[DFT-r2SCAN] AgNiSbXeF11 in C2/c: formation energy = -1.8 eV per atom
[DFT-r2SCAN] CrHf2N2 in I4/mmm: magnetic moment = 0.5 μB per atom
[r²SCAN+rVV10] ZnFeAuSe3 in Cm: formation energy = -0.3 eV per atom
[DFT-r2SCAN] Cs5CuGe2S8 in Immm, (101) surface: surface energy = 0.2 J/m²
[DFT-r2SCAN] NaBaHgSb in P4/nmm: formation energy = -0.8 eV per atom
[DFT-r2SCAN] Y3WN5 in P4/nmm: formation energy = -1.5 eV per atom
[DFT-r2SCAN] Nb3N2 in P6_3/mmc: density = 8.21 g/cm³, energy above competing phases = 161 meV/atom, cohesive energy = 6.78 eV/atom, states at Fermi level = 0.56 per eV per atom
[DFT-r2SCAN] HfSi3 in Pmma: formation energy = -0.4 eV per atom
[DFT-r2SCAN] CrAu7Bi in Cm: volume = 19 Å³ per atom
[DFT-r2SCAN] CuBS2 in P6_3/m: formation energy = -0.4 eV per atom
[DFT-r2SCAN] Ca5CAs2 in P2_1/c: density = 2.94 g/cm³, energy above competing phases = 41 meV/atom, cohesive energy = 3.86 eV/atom
[r²SCAN+U] MgFeSnO4 in P4_122: largest atomic moment = 3.33 μB, magnetisation = 0.00 T, lead of parallel spins over the best other order = -4 meV per magnetic atom
[DFT-HSE06] ordered CrSeI0.5Br0.5 in P3m1: computed band gap = 1.1 eV
[DFT-r2SCAN] Fe6TeO12 in R-3: shear modulus = 60 GPa, Young's modulus = 158 GPa
[DFT-r2SCAN] CeCuSe2 in P2_1/c, (111) face: surface energy = 0.5 J/m²
[r²SCAN+rVV10] Pt4CuIn3 in Pbam, ISPIN = 1: formation energy = -0.4 eV per atom
[DFT-r2SCAN] cristobalite-type BAsO4 in I-4: volume = 11 Å³ per atom; vs experiment: volume 11.26 Å³/atom (diffraction)
[r²SCAN+U] Cu3Al2CrO6 in C2/m: bulk modulus = 180 GPa
[r²SCAN+U] LiFePO4 in Pnma: magnetic moment = 0.0 μB per atom; vs experiment: saturation moment per atom 0.6286 μB (orthorhombic olivine, single crystal, in a saturating field, 5 K, pulsed-field magnetization)
[r²SCAN+rVV10] La2Sn2O5 in P-1: formation energy = -2.7 eV per atom
[DFT-r2SCAN] ScPt3Al in Cmmm: shear modulus = 75 GPa, Young's modulus = 201 GPa
[DFT-r2SCAN] La2In3N5 in Pmn2_1: formation energy = -0.7 eV per atom
[r²SCAN+rVV10] GaSnSb in P6_3mc, (21-30) face: surface energy = 0.7 J/m²
[DFT-HSE06] chromium(II) chloride in Pnnm: computed least direct gap = 3.52 eV